formula; space group; case; method; remark; result; measured
cubic TiMnFePt; No. 216; -; r²SCAN; doubtful; "density of states within about 0.2 eV of the Fermi level 0.438 states/eV per atom; mean Fermi velocity 3.096 10⁵ m/s; spin polarisation near the Fermi level 18.84 %; shear modulus (Hill average) 58.33 GPa; Young's modulus (Hill average) 155.7 GPa; elastic constant C11 201.2 GPa"; -
HfNi6Zn; P-6m2; -; rev-vdW-DF2; -; "density of states within about 0.2 eV of the Fermi level 1.085 states/eV per atom; spin polarisation near the Fermi level -17.38 %; largest spin moment on one atom 0.080 μB"; -
MoReTe4; P-6m2; at 2 GPa; r²SCAN+rVV10; -; density of states within about 0.2 eV of the Fermi level 0.577 states/eV per atom; -
hexagonal TiCo₇; No. 187; -; PBEsol+SOC; doubtful; "density of states within about 0.2 eV of the Fermi level 1.119 states/eV per atom; largest spin moment on one atom 1.408 μB; largest orbital moment on one atom, in size 0.065 μB"; -
rhombohedral LiIrPb₂O₆; No. 146; -; MS2; -; density of states within about 0.2 eV of the Fermi level 0.408 states/eV per atom; -
orthorhombic La₄ZnAg₅; No. 38; -; PBEsol+D3(BJ); -; density of states within about 0.2 eV of the Fermi level 0.850 states/eV per atom; -
tetragonal YLuSb; No. 129; -; HSE; -; density of states within about 0.2 eV of the Fermi level 0.543 states/eV per atom; -
tetragonal Sc₂AgCu₂; No. 139; -; r²SCAN+rVV10; -; density of states within about 0.2 eV of the Fermi level 0.514 states/eV per atom; -
orthorhombic CdSnSeTe; No. 38; -; LDA (VWN); -; "density of states within about 0.2 eV of the Fermi level 0.361 states/eV per atom; mean Fermi velocity 6.461 10⁵ m/s"; -
orthorhombic ordered In₂Se₀.₅S₀.₅; No. 38; -; GGA-PBEsol; -; density of states within about 0.2 eV of the Fermi level 0.267 states/eV per atom; -
hexagonal NbC; No. 187; -; GGA-PBEsol; -; "density of states within about 0.2 eV of the Fermi level 0.809 states/eV per atom; mean Fermi velocity 3.702 10⁵ m/s; shear modulus (Hill average) 107.3 GPa; Young's modulus (Hill average) 286.4 GPa; elastic constant C11 482.9 GPa; elastic constant C12 174.3 GPa"; "NbC (B1, Fm-3m): shear modulus = 188 GPa (300 K); NbC (Fm-3m): Young's modulus = 455 GPa (nanoindentation)"
rhombohedral Au₄AgCuAl₂; No. 166; -; r²SCAN; -; density of states within about 0.2 eV of the Fermi level 0.243 states/eV per atom; -